When ZrP₂ in No. 62 (under uniaxial strain of -1.5% in the [010] direction) is calculated with PBEsol, the volume is 16.1 Å³/atom. When unstrained ZrP2 (Pnma) is measured, the volume is 16.69 Å³/atom (diffraction).
We ran r2SCAN on FeSi-type RuSi and found that its volume is 13.1 Å³/atom.
When ordered Cd₀.₂₅Hg₀.₂₅Zn₀.₅S in No. 156 (pressure: 6 GPa) is calculated with MACE-MPA-0 (machine-learned potential), the volume is 21.4 Å³/atom.
When ordered CdS₀.₂₅Se₀.₇₅ in No. 8 is calculated with Stillinger-Weber (force field), the volume is 26.9 Å³/atom.